Within DFT (PBEsol), the (001) face of MoCrSiGe in P2_1 (14.5 Å film) is found to have a work function of 4.13 eV.
A two-dimensional crystal of MnZnPCl in R3m (3 layers) was studied in PBE+D3(BJ) (remark: not the ground state; doubtful), where its work function equals 4.61 eV.
Within DFT (PBEsol), the (100) surface of D022 NbAl3 in I4/mmm (3.8 Å film) is found to have a work function of 4.19 eV.
Within DFT-LDA, the (010) face of Ti3MoCN in Imm2 (8.4 Å film) is found to have a work function of 3.91 eV.
Within PBE+D3(BJ), a two-dimensional crystal of Hf2TiSe6 in C2/m (1 layer) is found to have a work function of 5.24 eV.
The (100) face of NbAs2 in C2/m (16.3 Å film) was studied in AM05, where its work function equals 4.45 eV.
Within r2SCAN meta-GGA, the (100) surface of orthorhombic NiGe in Pnma (10.8 Å film) is found to have a work function of 4.76 eV.
The (11-20) face of CoAgSi4 in R-3m (7.6 Å film) was studied in DFT (PBE), where its work function equals 4.85 eV.
The (110) surface of Pd in Fm-3m (16.4 Å film) was studied in vdW-DF-C09, where its work function equals 4.90 eV. As measured, the (110) surface of Pd (Fm-3m) has a work function of 5.2 eV ((110) face).
Within r2SCAN meta-GGA, the (100) surface of TaNbN in P4/nmm (4.7 Å film) is found to have a work function of 3.79 eV.
Within optB88-vdW, a two-dimensional crystal of SbGaSe2Te in R3m (3 layers) (remark: doubtful) is found to have a work function of 4.42 eV.
Within DFT (PBEsol), the (100) surface of NaAlGe in P4/nmm (6.2 Å film) is found to have a work function of 3.71 eV.
Within DFT (PBE), the (111) face of NiTi2 in Fm-3m (16.9 Å film) is found to have a work function of 2.97 eV.
Within DFT (PBEsol), the (100) face of ScTaB2 in Pmn2_1 (9.4 Å film) is found to have a work function of 3.66 eV.
Within DFT (PBEsol), the (100) face of FeTeSe in Pmn2_1 (5.6 Å film) (remark: doubtful) is found to have a work function of 4.77 eV.
A (110)-oriented slab of TaTiRu2 (about 9 Å thick, with Ni for the outermost Ru) was studied in DFT-LDA, where its work function equals 4.31 eV.
Within DFT (PBEsol), the (100) surface of NbSiAs in P4/nmm (10.4 Å film) is found to have a work function of 4.52 eV.
The (111) face of fluorite-type Al2Cu (9.9 Å film) was studied in DFT-LDA, where its work function equals 4.34 eV.
Within DFT (PBE), a two-dimensional crystal of Ge4H (with Br for the outermost H) is found to have a work function of 5.43 eV.
Within DFT (PBEsol), the (100) face of Fe2GaN in P2_1 (12.2 Å film) is found to have a work function of 4.37 eV.
Within DFT (PBE), the (010) face of cubic PdSe2 (6.3 Å film) is found to have a work function of 5.11 eV. In experiments on PdSe2 (puckered pentagonal layered, Pbca), the work function is 4.88 eV (film, 20 layers, Kelvin probe force microscopy).
Within RPBE, the (110) face of alpha-Ta (7.0 Å film) is found to have a work function of 4.87 eV. When it is measured, the work function is 4.8 eV (bcc, (110) face).
Within DFT (PBE), the (110) face of AgNiAl in I4mm (6.4 Å film) is found to have a work function of 4.55 eV.
Within DFT (PBEsol), a two-dimensional crystal of MoSe2 is found to have a work function of 5.07 eV.